First-principles data

r2SCAN run on Ca2GdSiBr3 in P4/mmm, #123 finished: atomic volume = 30 Å³ per atom
r2SCAN run on Ba2Mn3CoAs4 in P42/nnm finished: atomic volume = 23 Å³ per atom
r²SCAN+rVV10 run on K2TcBr6 in Fm-3m, #225 finished: atomic volume = 30 Å³ per atom
r2SCAN run on EuGa2Se4 in Cccm finished: atomic volume = 27 Å³ per atom; vs experimental value: EuGa2Se4 (Fddd): volume = 26.18 Å³/atom (diffraction)
PBE run on Ba2NiRhO6 in Fm-3m, #225 finished: atomic volume = 13 Å³ per atom
r2SCAN run on Y3NiAl3Si2 in P-62m, #189 finished: atomic volume = 19 Å³ per atom
r²SCAN+D3 run on P2NH3F2 in Cc, #9 finished: atomic volume = 14 Å³ per atom
r2SCAN run on Na3Sc3C2Cl4 in P-3m1, #164 finished: atomic volume = 17 Å³ per atom
PBE run on CsAu5Se3 in Pmma, #51 finished: atomic volume = 35 Å³ per atom
r²SCAN+U run on MnSiF6 in P-31c, #163 finished: atomic volume = 11 Å³ per atom
HSEsol run on Zr3Te2S2Cl4 in P2/m, #10 finished: atomic volume = 29 Å³ per atom
r2SCAN run on TlHgF2 in I4/mmm, #139 finished: atomic volume = 20 Å³ per atom
r²SCAN+D4 run on La2SeS2 in Pnma, #62 finished: atomic volume = 26 Å³ per atom
r²SCAN+rVV10 run on KCoS2 in C2/c, #15 finished: atomic volume = 23 Å³ per atom
PBE run on K2PtF6 in P-3m1, #164 finished: atomic volume = 16 Å³ per atom; vs experimental value: volume = 14.81 Å³/atom (diffraction)
r²SCAN+rVV10 run on HP-KB3O5 in C2/c, #15 finished: atomic volume = 10 Å³ per atom